Simulation summary

r²SCAN predicts that D1a WNi4 has a ρ0λ along c of 8.682 10⁻¹⁶ Ω m².
SOGGA gives Ba1 C2 Fe2 (space group I4/mmm, tetragonal) (-3% (001) biaxial strain) a near-Fermi-level density of states (DOS, window half-width ≈ 0.2 eV) of 0.887 states/eV per atom, an energy relative to the unstrained structure of 26.10 meV/atom and an average in-plane stress (tensile positive) of -9.815 GPa.
PBEsol predicts that Ba1 Mn1 O2 (space group Cmcm, orthorhombic) has an atomic volume of 16.3 A^3/atom.
PBEsol gives Ti1 W6 (space group R-3m, rhombohedral) (remark: without LO-TO splitting) a highest phonon wavenumber at q = 0 (without LO–TO splitting) of 295 cm⁻¹.
LDA gives Ir1 Li1 Se2 (space group P-3m1, trigonal) an atomic volume of 17.1 A^3/atom.
PBEsol predicts that Ba1 N4 Sn2 Sr1 (space group I-4, tetragonal) (remark: doubtful) has a static dielectric constant ε0 of 17.1.
PET-OMat-S (machine-learned potential) predicts that As2 Ba1 Ca1 Li2 (space group P-3m1, trigonal) has a frequency of the lowest Γ-point optical mode (negative values denote imaginary frequencies) of 70.75 cm⁻¹.
r²SCAN predicts that Pd2Si (space group Fm-3m) has a near-Fermi-level density of states (DOS, window half-width ≈ 0.2 eV) of 0.561 states/eV per atom, a mean Fermi velocity ⟨vF⟩ of 5.945 10⁵ m/s, a direction-averaged ωp of 6.968 eV, an orientationally averaged ρλ figure of merit of 8.018 10⁻¹⁶ Ω m² and an energy difference ΔE with respect to the P-62m phase of 65.53 meV/atom. As measured, Pd2Si (P-62m) has a plasma energy of 2.8 eV (Drude fit to optical constants).
r²SCAN predicts that wurtzite cadmium monosulfide (space group P6_3mc, hexagonal) ([1-100] axis strained uniaxially by -1.5%) has a frequency of the lowest Γ-point optical mode (negative values denote imaginary frequencies) of 41.27 cm⁻¹.
MS-PBEl predicts that antiperovskite La3InO (pressure: 1 GPa) has a near-Fermi-level density of states (DOS, window half-width ≈ 0.2 eV) of 0.569 states/eV per atom.
r2SCAN+SOC predicts that Sc2PBi (space group P63/mmc) (at 0.5 GPa) has an atomic volume of 22.4 A^3/atom.
AM05 predicts that CaO2 (space group C2/c) has an atomic volume of 12.7 A^3/atom.
LDA predicts that BaZn (space group Cmcm) has a near-Fermi-level density of states (DOS, window half-width ≈ 0.2 eV) of 0.737 states/eV per atom and a mean Fermi velocity ⟨vF⟩ of 3.391 10⁵ m/s.
r²SCAN predicts that Au3 Br6 Cs1 Na2 (space group C2/m, monoclinic) (remark: doubtful: two programs disagree under PBEsol) has a unit-cell parameter c of 8.198 Å and a cell angle beta (conventional cell) of 106.6 degrees.
r²SCAN gives SrSnN2 (space group I-42d) an average electron effective mass of 0.25 m_0.
PET-MAD-S 1.6 (machine-learned potential) gives Cu2 Rh1 Ta1 (space group I4/mmm, tetragonal) a modulus of rigidity (Hill average) of 69.69 GPa, an E_Hill of 187.0 GPa, a stiffness matrix element C11 of 277.4 GPa, a stiffness matrix element C12 of 219.4 GPa, a stiffness matrix element C13 of 143.7 GPa and a stiffness matrix element C33 of 238.3 GPa.